InGaAlP3 (Cm), (010) surface, 3.9 Å film by HSE06@PBE -> electron affinity 3.39 eV
Pb3ZrTi2O9 (Cmm2), Ta substituting for Ti, 1 in 4 by DFT-PBE -> substitution energy 1.26 eV
Ga4 S1 Se2 Te1 (P3m1, no. 156), Sn dopant on a Ga site (site 1 of 4), x_Sn = 6.25% by PBEsol+D3 -> computed widest gap near the Fermi level 0.243 eV, computed gap between filled and empty levels 0.000 eV
As2Se3 (C2/m), sheet, 3 layers by PBE+D3(BJ) -> ionization energy 5.12 eV
Nb1 Si2 Zr1(11-20) surface (R-3m, no. 166), 7.4 Å thick film by DFT-PBE -> mean distance to the nearest neighbour 2.543 Å, distance between the film's outermost nuclei 6.021 Å, shortest distance between two atoms 2.438 Å
Ge1 Ni1 Pd1 Si1(100) surface (Pmn2_1, no. 31), 3.5 Å thick film by PW91 (remark: doubtful: it includes the strain energy of another functional's geometry) -> surface energy 1.13 J/m2
Si4 Ti1 W1(110) surface (F222, no. 22), 4.0 Å thick film by DFT (LDA) -> mean distance to the nearest neighbour 2.532 Å, distance between the film's outermost nuclei 2.338 Å, shortest distance between two atoms 2.490 Å
Ag2 Ba2 Bi1 P1(11-20) surface (P-6m2, no. 187), 9.4 Å thick film by DFT-PBEsol -> surface energy 0.65 J/m2
Ge1 Mg4 O8 Si1 (P3m1, no. 156), Sb dopant on a Mg site (site 2 of 2), substitution level 1/8 by WC (remark: doubtful: it includes the strain energy of another functional's geometry) -> substitution energy 5.69 eV
Mo2 Re1(100) surface (Fmmm, no. 69), 6.2 Å thick film by DFT-r2SCAN (remark: doubtful: it includes the strain energy of another functional's geometry) -> surface energy 3.14 J/m2
B11 TiAg (P4/nmm) by DFT (LDA) -> formation energy -0.11 eV/atom; vs experiment: formation enthalpy -3.199 kJ/mol (powder, direct synthesis calorimetry)
Ge5SiN8 (R-3m), Bi substituting for Ge (4-fold site), 1 in 10 by AM05 (remark: doubtful) -> computed widest gap near the Fermi level 0.333 eV
AlAs, (001) film, about 8 Å thick by DFT-PBE -> work function 4.71 eV
ZnO (P42/mnm), F substituting for O, 1 in 16 by DFT-PBEsol -> substitution energy 0.03 eV
Ge1 Ni1 Pt1 Si1 (Pmn2_1, no. 31) by MACE-MPA-0 (machine-learned potential) -> shear modulus (Hill average) 55.79 GPa, Young's modulus (Hill average) 148.9 GPa
InSe (indium(II) selenide) (R3m, no. 160), 2D sheet, layer number N = 1 by r²SCAN+rVV10 -> computed smallest direct gap 2.154 eV; vs experiment: bulk InSe (rhombohedral, R3m): smallest direct gap 1.35 eV
BiSb3SeTe5 (Cm), (010) surface, 4.3 Å film by DFT-PBE -> computed band gap 1.48 eV
Ge1 O8 Si1 Sn2 (P-1, no. 2) by AM05 -> hole mass (harmonic mean over directions) 1.431 m_e
S1 Se3 W2 (C2/m, no. 12), 2D sheet, layer number N = 1 by r²SCAN+D3(BJ) (remark: doubtful) -> ionization energy 5.28 eV
Al1 Ga1 N2(11-20) surface (P3m1, no. 156), 7.9 Å thick film by PBE0@PBE -> computed smallest direct gap 3.993 eV
Au1 Ir1 Ni2(110) surface (Pmmm, no. 47), 4.3 Å thick film by DFT-PBEsol -> net magnetic moment 0.58 μB/atom
Mg1 S1 Se2 Sn2 (P-3m1, no. 164), neutral vacant Mg site, 24-atom host supercell by DFT-r2SCAN -> mean outward shift of the defect site's first shell of neighbours 0.172 Å, largest shift of a host atom 0.310 Å
LaB6 (lanthanum hexaboride) (Pm-3m, no. 221), (111) surface, 11.9 Å thick film by PW91 -> density of states within about 0.2 eV of the Fermi level 0.124 states/eV per atom
Ge1 Si1 W1 (I4mm, no. 107) by DFT-PBE -> density of states within about 0.2 eV of the Fermi level 0.161 states/eV per atom, mean Fermi velocity 4.920 10⁵ m/s